First-principles data

## A15 trivanadium silicide (Pm-3n), -3% uniaxial strain along [110]
AM05 results
average volume per atom: 12.5 Å^3/atom
experimental value: unstrained V3Si (Pm-3n): volume 13.15 Å³/atom (diffraction)

## defect chalcopyrite manganese thiogallate, +1.5% biaxial strain in the (001) plane
SevenNet-0 (machine-learned potential) results
lowest zone-centre optic mode frequency (negative when imaginary): 92.82 1/cm

## orthorhombic GaMg2N4P (Pmn21), +0.8% biaxial strain in the (001) plane
DFT (r2SCAN) results
average volume per atom: 11.1 Å^3/atom

## RhAl3 (P4/nmm)
DFT-PBEsol results
average volume per atom: 14.9 Å^3/atom